First-principles data

Compound & Space group & Case & expt. & Theory & Remark & Result \\
\hline
4H-SnS2 & P63mc & sheet, 3 layers & bulk SnS2 (CdI2 type (C6), P-3m1): smallest direct gap 2.88 eV (direct transition, optical absorption) & PBEsol+D3(BJ) & - & calculated minimum vertical band gap 1.557 eV \\
InSn2 & P21 & (100) surface, 8.9 Å film & - & PBEsol & - & WF 3.9 eV \\
ScInGeSiO$_{7}$ & P1, No. 1 & - & - & SevenNet-l3i5 (machine-learned potential) & - & G$_{H}$ 53.88 GPa; VRH-averaged elastic modulus E 143.1 GPa; Γ-point frequency of the computational cell's topmost phonon branch 1026 cm^-1; formation energy referenced to the Cm phases of In$_{2}$GeSiO$_{7}$ and Sc$_{2}$GeSiO$_{7}$ 3.867 meV atom⁻¹; Poisson's ratio from the Hill-averaged bulk and shear moduli 0.328; longitudinal sound velocity v$_{l}$ (polycrystalline) 6.883 km/s \\
Al$_{4}$SbPAs$_{2}$ & Pm, No. 6 & - & - & HSE06@PBE & - & calculated width of the largest electronic gap close to E$_{F}$ 1.295 eV; calculated energy gap between occupied and unoccupied states 1.295 eV \\
silica(100) surface & Pna2$_{1}$, No. 33 & 12.7 Å film & bulk SiO2 (P42/mnm): optical gap 8.75 eV (single crystal, 290 K, optical absorption threshold) & LDA & - & calculated minimum vertical band gap 2.320 eV \\
GaAlNP & R3m, No. 160 & Mg incorporated on the Ga sublattice (Mg$_{\mathrm{Ga}}$), 7.69% Mg & - & r2SCAN & - & lattice parameter along the a axis 3.447 angstrom; cell length c 17.62 angstrom; mean distance between the dopant and the closest atom 1.998 angstrom; change in average atomic volume -0.174 % \\
W & Im-3m & (111) surface, 4.6 Å film & - & PBE & doubtful & electronic density of states near the Fermi level (within about 0.2 eV) 0.624 states/eV per atom \\
hexagonal germanium dioxide & - & - & band gap 6.6 eV (hexagonal, quartz type) & HSE06@PBE & - & calculated width of the largest electronic gap close to E$_{F}$ 5.466 eV; calculated energy gap between occupied and unoccupied states 5.466 eV \\
TaV$_{4}$WC$_{6}$ & P$\bar{6}$, No. 174 & - & - & PBEsol & - & atomic volume 10 Å^3/atom \\
Nb3Au & Pm-3n & Pt substituting for Au, 1 in 8 & - & PBEsol & - & electronic density of states near the Fermi level (within about 0.4 eV) 1.137 states/eV per atom \\
ZrPtSe$_{4}$ & - & sheet & - & LDA & - & WF 5.1 eV \\
Li$_{2}$Mg(100) surface & Cmcm, No. 63 & 9.8 Å film & - & PBEsol & - & calculated energy band gap 0.0 eV \\
tin nitride & P31c, No. 159 & Ga incorporated on the Sn sublattice (Ga$_{\mathrm{Sn}}$) (site 1 of 2), 1 in 12 & - & PBEsol & - & calculated energy gap between occupied and unoccupied states 0.000 eV \\
TiNbO$_{4}$(100) surface & I$\bar{4}$m2, No. 119 & 5.9 Å film & - & PBEsol & - & net magnetic moment μ 0.1 μB/atom \\
copper thiochromite & I4$_{1}$/amd, No. 141 & neutral O interstitial (O$_{\mathrm{i}}$), 28-atom cell & - & vdW-DF-C09 & - & electronic density of states near the Fermi level (within about 0.4 eV) 0.371 states/eV per atom; spin polarisation near the Fermi level 72.57 %; net spin magnetisation per cell 19.99 Bohr magnetons; maximum local spin moment 2.606 Bohr magnetons \\
Rb2CaSnCl6 & R3 & neutral Rb vacancy (site 1 of 2), 30-atom cell & - & r2SCAN & - & net spin magnetisation per cell 1 Bohr magnetons; maximum local spin moment 0.319 Bohr magnetons \\
Mg$_{2}$CdSe$_{2}$S & Cmc2$_{1}$, No. 36 & - & - & MACE-MPA-0 (machine-learned potential) & - & G$_{H}$ 16.22 GPa; VRH-averaged elastic modulus E 43.61 GPa; Γ-point frequency of the computational cell's topmost phonon branch 313.6 cm^-1; formation energy referenced to the Cmc21 phases of Cd$_{3}$Se$_{2}$S and Mg$_{3}$Se$_{2}$S 8.656 meV atom⁻¹; Poisson's ratio from the Hill-averaged bulk and shear moduli 0.344; longitudinal sound velocity v$_{l}$ (polycrystalline) 4.340 km/s \\
NiTe2 & Pa-3 & - & a = 6.374 Å (pyrite, synthesized under high pressure) & r2SCAN & - & lattice parameter along the a axis 6.386 angstrom \\
MnBi$_{2}$Se$_{2}$Te$_{2}$ & R$\bar{3}$m, No. 166 & sheet, 2 layers & - & PBE & - & VBM depth below vacuum 5.0 eV \\
CoCuAl$_{2}$ & Cmme, No. 67 & - & - & PBE & - & electronic density of states near the Fermi level (within about 0.2 eV) 0.117 states/eV per atom \\
WMoSeTe$_{3}$ & P3m1, No. 156 & Cl incorporated on the Se sublattice (Cl$_{\mathrm{Se}}$), 1 in 4 & - & PET-MAD-S 1.6 (machine-learned potential) & doubtful: it includes the strain energy of another functional's geometry & energy of substitution 0.4 eV \\
Cd$_{3}$S$_{2}$Se & P3m1, No. 156 & neutral Cd self-interstitial (Cd$_{\mathrm{i}}$), 36-atom cell & - & HSE06 & doubtful & calculated energy gap between occupied and unoccupied states 0.501 eV \\
TeSe$_{5}$(100) surface & C2, No. 5 & 15.8 Å film & - & PBE0@PBE & doubtful: the step to a band edge, which was taken from another method's bands, may not hold here & calculated energy band gap 1.4 eV \\
θ-tantalum nitride(11$\bar{2}$0) surface & P$\bar{6}$m2, No. 187 & 8.9 Å film & - & PBE & - & electronic density of states near the Fermi level (within about 0.2 eV) 0.520 states/eV per atom \\
In2AlGaO6 & Cm & - & - & PBEsol & doubtful & lattice parameter along the a axis 12.08 angstrom \\
In$_{2}$Al$_{2}$AsSb$_{3}$ & Pmm2, No. 25 & Ti incorporated on the In sublattice (Ti$_{\mathrm{In}}$) (next to 2 As and 2 Sb), 1 in 8 & - & MACE-MPA-0+D3(BJ) (machine-learned potential) & - & energy of substitution 0.7 eV \\
Li2ZnSiGeO6 & P2 & - & - & PBE & - & density 3.036 g/cm^3; avg. NN distance r$_{NN}$ 1.757 angstrom; lattice parameter along the a axis 5.282 angstrom; cell length b 5.973 angstrom; cell length c 5.464 angstrom; conventional-cell β 118.9 deg \\
beta-HGaO$_{2}$ & - & - & HGaO2 (Pnma): formation enthalpy -705.1 kJ/mol (powder, from solubility measurements and heat-capacity entropy) & MACE-MPA-0 (machine-learned potential) & - & formation enthalpy -1.7 eV/atom \\
zinc oxide(110) surface & P4$_{2}$/mnm, No. 136 & 17.6 Å film & ZnO (wurtzite, P63mc): electron affinity 4.35 eV & HSE06@PBE & - & electron affinity 4.7 eV \\
AuAg & R$\bar{3}$m, No. 166 & - & Ag0.5Au0.5 (alloy, Fm-3m): formation enthalpy -0.95 kcal/mol (solid solution) & PBEsol & - & formation enthalpy 0.0 eV/atom \\
Al$_{2}$GeSiO$_{7}$ & Cm, No. 8 & F incorporated on the O sublattice (F$_{\mathrm{O}}$) (site 5 of 5), 3.57% F & - & HSE06@PBE & doubtful: differences from other cells or methods may come from unequal k-meshes, smearings or other settings & maximum local spin moment 0.244 Bohr magnetons \\
In$_{2}$GaAlAs$_{4}$(010) surface & Cm, No. 8 & 6.3 Å film & - & LAK & - & VBM depth below vacuum 5.3 eV \\